First-principles data

Crystal  Symmetry  System  Functional  Remark  Result  measured
B2 RhAl  Pm-3m, no. 221  under biaxial strain of -3% in the (110) plane, other dimensions fixed  DFT-HSE06  -  density of states within about 0.2 eV of the Fermi level 0.160 states/eV per atom; mean Fermi velocity 8.250 10⁵ m/s; energy relative to the unstrained cell 41.72 meV/atom; mean in-plane stress, positive in tension -18.55 GPa  -
CaSnC4N4S4  C2  -  PET-OMAD-S (machine-learned potential)  -  volume 17.1 Å³ per atom  -
Na3Li3TePo2  Imm2, no. 44  +2.25% [001] uniaxial strain  HISS+SOC  -  computed band gap 2.07 eV  -
Ni4Mg3In5  P-43m, no. 215  -  PET-OMat-S (machine-learned potential)  -  formation energy -0.12 eV per atom  -
BaRuAs  P4/nmm  -  PBEsol+DMFT  -  largest lasting moment of a d shell in the paramagnet 0.048 μB; largest instantaneous moment of a d shell 1.452 μB; mass enhancement of the quasiparticles 1.059  -
InAlPAs  P3m1, no. 156  -4.5% axial strain along [1-100] at fixed cross-section  N12  -  energy relative to the unstrained cell 19.91 meV/atom; uniaxial stress, positive in tension -6.047 GPa  -
RbNaCd2P2  P4mm  -  DFT-r2SCAN  -  volume 26.2 Å³ per atom  -
Ba2SrO3  Immm, no. 71  -  HSE06+BSE  -  refractive index at 589 nm with excitons 2.029  -
HfNbSiN  R3m, no. 160  -  DFT-PBEsol  -  computed band gap 0.00 eV  -
InSb3Se4Te2  R3m, no. 160  -  DFT (LDA)  -  volume 26.9 Å³ per atom  -
SnS2  Pbcn, no. 60  -  MACE-MPA-0 (machine-learned potential)  without LO-TO splitting  highest zone-center phonon 298 cm⁻¹  SnS2 (P-3m1): highest zone-centre phonon 339 cm⁻¹ (single crystal, room-temperature far-infrared reflectivity)
MnSi2  Fm-3m, no. 225  -  DFT-HSE06  -  density of states within about 0.2 eV of the Fermi level 0.485 states/eV per atom; spin polarisation near the Fermi level -61.99 %; elastic constant C11 -56.85 GPa; elastic constant C12 134.9 GPa; elastic constant C44 -24.32 GPa; largest spin moment on one atom 2.594 μB  -
Sb3AlP3As  Amm2, no. 38  -  PET-MAD-S 1.6 (machine-learned potential)  doubtful: it relaxed to a cell whose proportions differ from the given one's by over 8%  formation energy 0.03 eV per atom  -
Ti2VGe2Si4  C222, no. 21  -  DFT (LDA)  -  density of states within about 0.2 eV of the Fermi level 0.360 states/eV per atom  -
CoNi3Ga4Ge4  I-42m, no. 121  -1.2% [110] uniaxial strain  DFT-PBEsol  -  volume 14.1 Å³ per atom  -
BaAgSeF  P4/nmm, no. 129  +3% axial strain along [100] at fixed cross-section  DFT-PBEsol  -  lowest optical phonon at the zone centre (negative if imaginary) 45.91 cm⁻¹  -
CdZn4S2Te3  R3m  -1.6% biaxial strain in the (10-10) plane  MACE-MPA-0+D3(BJ) (machine-learned potential)  -  energy relative to the unstrained cell 3.403 meV/atom; mean in-plane stress, positive in tension -1.322 GPa  -
Ti3InN  Pm-3m  +1.5% uniaxial strain along [001]  DFT-PBEsol  -  energy relative to the unstrained cell -0.384 meV/atom; uniaxial stress, positive in tension -0.322 GPa  -
InGaSe2  P3m1, no. 156  under 2 GPa pressure  r2SCAN+D4  -  volume 25.5 Å³ per atom  -
Ba2SiTe4  P21/m  -  DFT-r2SCAN  -  computed band gap 1.53 eV  -
AgGa2Al5  Fmmm  -  DFT-PBEsol  -  bulk modulus 78 GPa  -
3R-NbSe2  -  biaxially strained by -0.5% in the (0001) plane  rVV10  -  volume 22.6 Å³ per atom  unstrained NbSe2 (R3m): volume 21.62 Å³/atom (diffraction)
CeCoGe3  I4mm  +1% uniaxial strain along [100], other dimensions held  r2SCAN-L  -  density of states within about 0.2 eV of the Fermi level 1.311 states/eV per atom  -
BaSrCuO2Se  I4/mmm  +0.5% biaxial strain in the (001) plane  DFT-PBEsol  -  volume 18.6 Å³ per atom  -
Cs2Rb3LiF6  C2, no. 5  -  DFT-r2SCAN  -  mean distance from the Rb site to its 5 nearest neighbours 2.682 Å  -
CaLaRhCu  Amm2  -  MACE-MPA-0 (machine-learned potential)  -  shear modulus (Hill average) 21.53 GPa; Young's modulus (Hill average) 56.44 GPa; Poisson's ratio (Hill average) 0.311; longitudinal speed of sound in a polycrystal 3.614 km/s; transverse speed of sound in a polycrystal 1.894 km/s; elastic Debye temperature 219.0 K  -
BeMg2ZnTe4  P-42m, no. 111  -  DFT-r2SCAN  -  density 4.460 g/cm³; mean distance to the nearest neighbour 2.590 Å; lattice constant a 6.124 Å; lattice constant c 6.288 Å; mean distance from Zn to its 4 nearest neighbours 2.673 Å; mean distance from Mg to its 4 nearest neighbours 2.774 Å  -
InGa2Al2As5  Imm2, no. 44  -  DFT-PBEsol  -  longitudinal speed of sound in a polycrystal 4.960 km/s; transverse speed of sound in a polycrystal 2.807 km/s; elastic Debye temperature 323.2 K  -
GdGaO3  R-3c, no. 167  keeping the GdAlO3 lattice  DFT-HSE06  -  magnetic moment 1.40 μB per atom  -
Mg2ZnCdTe4  Pm, no. 6  -  DFT (LDA)  doubtful: it includes the strain energy of another functional's geometry  energy of mixing from MgCdTe2 and MgZnTe2 in the Pmn21 structure 3.221 meV/atom  -
HfTaPt10  C2/m  -  DFT-HSE06  -  volume 15.6 Å³ per atom  -
CdZn5STe3Se2  Cm, no. 8  -  DFT-PBEsol  -  bulk modulus 55 GPa  -